r2SCAN+D3(BJ) run on C34H28N4 in C2/m, under 3 GPa pressure finished: volume per atom = 8 Å³/atom [experiment: C34H28N4 (C2/m) at ambient pressure: volume = 10.25 Å³/atom (296 K, diffraction)]
GGA-PBEsol run on PtCoGa in C2/m finished: volume per atom = 13 Å³/atom
PET-OMat-S (machine-learned potential) run on CdSc2SnO6 in R3, +0.5% uniaxial deformation along [0001] finished: volume per atom = 13 Å³/atom
HSE06+D3(BJ) run on ZrSn2S6 in P-3m1 finished: calculated lowest direct band-gap energy E_dir = 2.408 eV
GGA-PBEsol run on Rb3SbF6 in R3 finished: electron band mass = 2.02 m_0
SevenNet-0+D3(BJ) (machine-learned potential) run on XeBr2 in I4/mmm (remark: doubtful: it relaxed to a cell whose proportions differ from the given one's by over 8%) finished: volume per atom = 40 Å³/atom
r2SCAN meta-GGA run on VFeCoGa in P4222 (remark: doubtful: the cells may be in different spin or electronic states, so their differences needn't come from the stated change) finished: density of electronic states g(E) within roughly 0.4 eV on either side of the Fermi level = 0.727 states/eV per atom, spin polarization P close to the Fermi level = -7.24 %, max. atomic spin moment ms = 2.121 Bohr magnetons, energy relative to the ordered F-43m structure = -8.682 meV per atom
GGA-PBEsol run on Ca2HfTiO6 in I4/m, under 6 GPa pressure finished: volume per atom = 12 Å³/atom
r2SCAN+rVV10 run on SnSb4Se7 in P-3m1 finished: volume per atom = 27 Å³/atom
r2SCAN meta-GGA run on MgAl2Se2S2 in P-4 finished: hole conductivity effective mass (directional harmonic mean) = 1.323 m_0
HSE06 hybrid DFT run on B2 MnRh (remark: doubtful: it includes the strain energy of another functional's geometry) finished: ΔEf = -0.5 eV/atom
PET-MAD-S 1.6 (machine-learned potential) run on Ni12AlP3 in P4/mmm, (100)-plane biaxial strain: +1.6% finished: volume per atom = 11 Å³/atom